LiNi (No. 166); optB86b-vdW; volume 12.7 Å³/atom
HfAg5 (No. 123); SCAN; density of states within about 0.2 eV of the Fermi level 0.502 states/eV per atom
NaLuPo2 (R-3m); DD-PBE0; calculated band gap 1.68 eV
PdNi2Ga (No. 123); r²SCAN+rVV10; density of states within about 0.2 eV of the Fermi level 0.600 states/eV per atom; mean Fermi velocity 3.169 10⁵ m/s; spin polarisation near the Fermi level -64.42 %; largest spin moment on one atom 0.475 μB
ordered Cs0.2K0.4Rb0.4F (No. 12); r²SCAN; highest zone-centre vibration of the computed cell 248.2 cm⁻¹; energy of mixing from CsRb4F5 and CsK4F5 in the C2/m structure 2.918 meV/atom
cuprite (Cu2O), at a pressure of 8 GPa; LDA; calculated smallest direct gap 0.763 eV; vs measured: Cu2O (cuprite, Pn-3m) at ambient pressure: band gap = 2.1 eV
Sc3Al2AgSe8 (No. 160); HSE06; calculated band gap 1.14 eV
Nowotny–Juza LiZnN; LDA; calculated smallest direct gap 0.968 eV; vs measured: band gap = 1.98 eV (photoacoustic spectroscopy)
ordered InP0.2As0.8 (No. 44); HISS+SOC; mean electron effective mass 0.05 m_e
YAgSe2 (No. 12); revTPSS (remark: doubtful: it includes the strain energy of another functional's geometry); formation energy -1.23 eV/atom
Hg2Zn3S3Te2 (R3m); Stillinger-Weber (force field); volume 24.9 Å³/atom
Ag2HgSiOTe3 (No. 8); HSEsol+SOC; calculated smallest direct gap 1.256 eV; hole mass (harmonic mean over directions) 0.414 m_e
Sr4NBiO (I4mm); MACE-MPA-0+D3(BJ) (machine-learned potential) (remark: without LO-TO splitting); highest zone-center phonon frequency 367 cm-1
Cs3BS2O (No. 6); MACE-MPA-0 (machine-learned potential) (remark: doubtful: the cell and its end members may not have kept one structure); energy of mixing from Cs3BO3 and Cs3BS3 in the P63/m structure 22.49 meV/atom
LiI (No. 164), +1% strain applied along the [1-100] axis; HSE06+D3; calculated smallest direct gap 5.200 eV; energy relative to the unstrained cell 0.127 meV/atom; uniaxial stress, positive in tension 0.123 GPa; vs measured: unstrained LiI (Fm-3m): band gap = 6.4 eV
GaSeF (No. 12); rVV10; lowest optical phonon at the zone centre (negative if imaginary) 53.64 cm⁻¹
Mo2Co5NiAl4 (No. 139); LDA (remark: doubtful: it includes the strain energy of another functional's geometry); formation energy -0.47 eV/atom
FrAuSe (Cmcm); PBE0; calculated band gap 2.82 eV
Au7Sn (Fm-3m); HSE06 (remark: without LO-TO splitting); highest zone-center phonon frequency 138 cm-1
CuCdAlS3 (No. 8); SOGGA; formation energy -0.69 eV/atom
L10 PtMn, -0.8% strain applied along the [001] axis; r²SCAN+rVV10 (remark: doubtful: the run may have ended in a false, metastable or unconverged electronic or spin state); density of states within about 0.4 eV of the Fermi level 0.333 states/eV per atom; largest spin moment on one atom 4.004 μB; vs measured: unstrained PtMn (P4/mmm): ordered moment = 4.3 μB (for Mn, at room temperature)
Be2Zn2TeS3 (Cm); r²SCAN; density 4.110 g/cm³; mean distance to the nearest neighbour 2.208 Å; lattice constant a 12.32 Å; lattice constant b 3.773 Å; lattice constant c 6.562 Å; β of the conventional cell 99.25 °
CaLa3 (No. 187), in the CaY3 lattice; r²SCAN-L; density of states within about 0.2 eV of the Fermi level 1.609 states/eV per atom
ordered Mg0.2Cd0.4Zn0.4Se (No. 44); WC; hole mass (harmonic mean over directions) 0.284 m_e